DFT results

When PbTe (Fm-3m) is measured, the volume is 33.73 Å³/atom (diffraction). DFT-PBEsol predicts that rock-salt PbTe (space group Fm-3m) has a cell volume per atom of 33 Å³/atom.

MACE-MPA-0 (machine-learned potential) gives Sn2Si6GeC7 (space group Imm2) a cell volume per atom of 13 Å³/atom.

r2SCAN+D3(BJ) gives InAlS2O (space group No. 5) a cell volume per atom of 16 Å³/atom.

DFT-PBEsol predicts that LiLa2TaO6 (space group P21/c) has a cell volume per atom of 13 Å³/atom.

PBEsol+D3(BJ) predicts that In2AlSb3 (space group No. 119) has a cell volume per atom of 32 Å³/atom.

DFT-PBEsol predicts that In4Ga2Al3Sb3As6 (space group No. 8) has a cell volume per atom of 27 Å³/atom.

In the lab, CdF2 (Fm-3m) shows a volume of 13.03 Å³/atom (diffraction). DFT-PBEsol predicts that fluorite CdF2 (space group Fm-3m) has a cell volume per atom of 13 Å³/atom.

DFT-PBEsol gives Na4IrO4 (space group No. 87) a cell volume per atom of 13 Å³/atom.

DFT-PBEsol gives Al10Sb5PAs4 (space group No. 1) a cell volume per atom of 26 Å³/atom.

PET-OMat-S (machine-learned potential) predicts that Zn2SnGeN4 (space group Pc) has a cell volume per atom of 13 Å³/atom.

MACE-MPA-0 (machine-learned potential) gives HfGe2SiO8 (space group No. 6) a cell volume per atom of 10 Å³/atom.

MACE-MPA-0 (machine-learned potential) predicts that In2Ga4ScAlO12 (space group No. 1) has a cell volume per atom of 12 Å³/atom.

When Ag2S (P21/c) is measured, the volume is 18.90 Å³/atom (diffraction). DFT-PBE predicts that Ag2S (space group No. 63) has a cell volume per atom of 23 Å³/atom.

EAM (force field) gives L12 NiAu3 a cell volume per atom of 16 Å³/atom.

PBE+D3(BJ) predicts that HfZrCl8 (space group P2) (remark: doubtful) has a cell volume per atom of 27 Å³/atom.

DFT-PBE gives In8SbPAs6 (space group No. 8) a cell volume per atom of 30 Å³/atom.

MACE-MPA-0+D3(BJ) (machine-learned potential) gives AlInO3 (space group No. 161) a cell volume per atom of 10 Å³/atom.

In experiments on ZrGeO4 (I41/a), the volume is 10.41 Å³/atom (diffraction). DFT-r2SCAN gives ZrGeO4 (space group No. 65) a cell volume per atom of 11 Å³/atom.

DFT-PBEsol predicts that NbW4 (space group Fmmm) has a cell volume per atom of 16 Å³/atom.

SevenNet-l3i5 (machine-learned potential) gives MgGaN (space group P4/nmm) a cell volume per atom of 13 Å³/atom.

DFT-PBEsol gives In2GaAlN4 (space group No. 160) a cell volume per atom of 13 Å³/atom.

r2SCAN+rVV10 gives Ca3Ag3AsP2 (space group P-62m) a cell volume per atom of 20 Å³/atom.

DFT-PBE gives LaCuNCl (space group No. 160) a cell volume per atom of 24 Å³/atom.

DFT-PBE gives ZnSnN2 (space group No. 187) a cell volume per atom of 13 Å³/atom.